Task: estimate the MACE-MPA-0 (machine-learned potential) result for Sc2BiSb [P-6m2].
Answer: volume 26.6 A^3/atom

Q: What does r2SCAN+D3(BJ) give for H8TiN2F6 [P-3m1] (under 2 GPa)?
A: The volume is 7.7 A^3/atom.
In experiments on H8TiN2F6 (P-3m1) at ambient pressure, the volume is 8.39 Å³/atom (diffraction).

Q: What does rigid-ion Morse (force field) give for anatase-type ZrO2?
A: The volume is 14.2 A^3/atom.
When ZrO2 (P21/c) is measured, the volume is 11.74 Å³/atom (diffraction).

Q: What does DFT-PBEsol give for In5PSb4 [Cmmm]?
A: The volume is 25.8 A^3/atom.

Q: What does DFT-r2SCAN give for Tl4S5Te [I4/m]?
A: The volume is 25.5 A^3/atom.

Task: estimate the SevenNet-l3i5 (machine-learned potential) result for Nb2Mo5 [I4/mmm].
Answer: volume 16.5 A^3/atom

Q: What does DFT-HSE06 give for Ti2W10Al3Cu [Fmm2] ((001)-plane biaxial strain: +1.5%)?
A: The volume is 15.5 A^3/atom.

Q: What does DFT-PBEsol give for Sc4AgNi2Mg [R-3m]?
A: The volume is 17.8 A^3/atom.

Q: What does DFT-r2SCAN give for CuZrN2 [P3m1]?
A: The volume is 11.9 A^3/atom.

Task: estimate the DFT-PBEsol result for PbHgS2 [P3m1] (at 2 GPa).
Answer: volume 28.3 A^3/atom

Q: What does DFT-HSE06 give for Mg7S5Se2 [R-3m]?
A: The volume is 18.2 A^3/atom.

Task: estimate the DFT-HSE06 result for BeCdSiO4 [I-4].
Answer: volume 11.4 A^3/atom

Task: estimate the DFT-r2SCAN result for Ti4C3 [R-3m].
Answer: volume 11.5 A^3/atom

Task: estimate the r2SCAN+D3(BJ)-ATM result for ZrTi3B2 [P-1].
Answer: volume 13.8 A^3/atom

Task: estimate the DFT-HSE06 result for KIrSe2 [P-3m1].
Answer: volume 23.1 A^3/atom

Q: What does DFT-r2SCAN give for PbMgSe2 [P4/mmm] (P-1 chemical order, 67% hetero-pairs)?
A: The volume is 25.6 A^3/atom.

Task: estimate the vdW-DF-cx result for rocksalt GaTe [Fm-3m] (-0.75% [001] uniaxial strain).
Answer: volume 25.6 A^3/atom
As measured, unstrained GaTe (C2/m) has a volume of 29.94 Å³/atom (diffraction).

Q: What does DFT-PBEsol give for Ba2ZnSbBi [Cmc21]?
A: The volume is 36.0 A^3/atom.

Task: estimate the PET-OMat-S (machine-learned potential) result for Y4PdAu2Zn [R-3m].
Answer: volume 22.9 A^3/atom

Task: estimate the HSE06+D3 result for Ti2I5Br [Amm2] (+3% biaxial strain in the (001) plane).
Answer: volume 38.1 A^3/atom

Task: estimate the PET-OMat-S (machine-learned potential) result for ZrOsCoGa [F-43m].
Answer: volume 15.1 A^3/atom

Q: What does PET-MAD-S 1.6 (machine-learned potential) give for Al3B2Sb3As2 [R3m]?
A: The volume is 22.5 A^3/atom.

Task: estimate the DFT-HSE06 result for Y2CrAlO6 [P4/mmm] (remark: not the ground state).
Answer: volume 10.4 A^3/atom

Q: What does DFT-PBEsol give for LaNi7O12 [Im-3] (remark: doubtful)?
A: The volume is 9.1 A^3/atom.